PET-OMat-S+D3(BJ) (machine-learned potential) gives In7NP3As3 in R3m a lowest optical phonon at the zone centre (negative if imaginary) of 25.57 cm⁻¹.

HSE06+D3 predicts that HgB2C8N8 in P-3m1 (+3% biaxial strain in the (0001) plane) has a volume of 17 Å³/atom.

Experiment gives unstrained MgSiO3 (phase not stated) a static permittivity of 6 (ceramic, at 1 MHz). GGA-PBEsol predicts that akimotoite (MgSiO3) in R-3 (+1.5% uniaxial strain along [1-100], other dimensions held) has a static dielectric constant of 10.

HSE gives Br6CaCdCs2 in Fm-3m a calculated smallest direct gap of 4.017 eV.

GGA-PBEsol predicts that K2O5S2 in P21/m has a static dielectric constant of 6.

r²SCAN predicts that Sn2YZn in P4/nmm (+0.5% biaxial strain in the (001) plane) has a lattice constant a of 4.358 Å, a lattice constant c of 9.845 Å, a density of 6.958 g/cm³, a mean distance to the nearest neighbour of 2.956 Å, a shortest distance from Sn to its first shell of neighbours of 2.791 Å and a longest distance from Sn to its first shell of neighbours of 3.299 Å.

GGA-PBEsol gives BaCdPt4 in F-43m (+2% biaxial strain in the (001) plane) a density of states within about 0.2 eV of the Fermi level of 0.755 states/eV per atom, an energy relative to the unstrained cell of 8.216 meV/atom and a mean in-plane stress, positive in tension of 3.267 GPa.

r²SCAN gives ZrMoN in P4/nmm (at 16 GPa) (remark: without LO-TO splitting) a highest zone-center phonon frequency of 605 cm-1.

r²SCAN predicts that Be4CdTe5 in I-4m2 has a hole mass (harmonic mean over directions) of 0.343 m_e.

r²SCAN predicts that O6PbSnTi2 in Amm2 has a lattice constant a of 3.819 Å, a lattice constant b of 7.607 Å, a density of 6.397 g/cm³, a mean distance to the nearest neighbour of 1.965 Å, a shortest distance from O to its first shell of neighbours of 1.723 Å and a longest distance from O to its first shell of neighbours of 2.023 Å.

GGA-PBEsol predicts that zinc aluminum telluride (ZnAl2Te4) in P-42m (remark: without LO-TO splitting) has a highest zone-center phonon frequency of 352 cm-1.

Measurements on AgLaSb2 (P4/nmm) find a band gap of 0 eV (a metal, no gap). AM05 gives AgLaSb2 in P4/nmm a calculated band gap of 0.0 eV.

MACE-MPA-0 (machine-learned potential) gives Ir3Rh3Ta2VZn3 in Imm2 a shear modulus (Hill average) of 92.66 GPa, a Young's modulus (Hill average) of 246.9 GPa, a highest zone-centre vibration of the computed cell of 214.3 cm⁻¹, an energy of mixing from TaIrRhZn and VIrRhZn in the I-4m2 structure of 4.101 meV/atom, a Poisson's ratio (Hill average) of 0.332 and a longitudinal speed of sound in a polycrystal of 5.099 km/s.

r²SCAN gives AlCoF5 in Immm a largest spin moment on one atom of 2.678 μB.

GGA-PBEsol gives GaO2TeY in P4mm a lowest optical phonon at the zone centre (negative if imaginary) of 91.16 cm⁻¹.

SG4 predicts that tantalum phosphide (TaP) in I41md (-0.8% uniaxial strain along [110]) has a lowest optical phonon at the zone centre (negative if imaginary) of 145.5 cm⁻¹.

DFT-LDA gives O6PRa2Y in Fm-3m (remark: doubtful) a hole mass (harmonic mean over directions) of 2.248 m_e.

In experiments on GaN (P63mc), the volume is 11.52 Å³/atom (diffraction). GFN1-xTB (tight binding) gives wurtzite gallium nitride a volume of 13 Å³/atom.

MACE-MPA-0 (machine-learned potential) gives HgPb2Se6Sn3 in C2/m a bulk modulus of 25 GPa.

r²SCAN gives Na3LiSr2O4 in Cm (-1% biaxial strain in the (100) plane) (remark: without LO-TO splitting) a highest zone-center phonon frequency of 484 cm-1.

HSE06+BSE gives lithium orthoniobate (Li3NbO4) in Imm2 a binding energy of the lowest direct exciton of 1.371 eV, an energy of the lowest bright exciton of 3.741 eV and a refractive index at 589 nm with excitons of 1.667.

r²SCAN gives Al2NP in Pmc21 (-4.5% uniaxial strain along [010]) a lattice constant a of 3.521 Å, a lattice constant b of 5.769 Å, a lattice constant c of 5.667 Å, a density of 2.855 g/cm³, a mean distance to the nearest neighbour of 2.014 Å and a shortest distance from N to its first shell of neighbours of 1.898 Å.

r²SCAN+rVV10 predicts that SrCaAuSb in F-43m (-0.75% uniaxial strain along [100]) has a volume of 28 Å³/atom.

r²SCAN predicts that TiMoSi3C5 in P3m1 (+1% biaxial strain in the (0001) plane) has a strain normal to the (0001) plane of -0.498 %.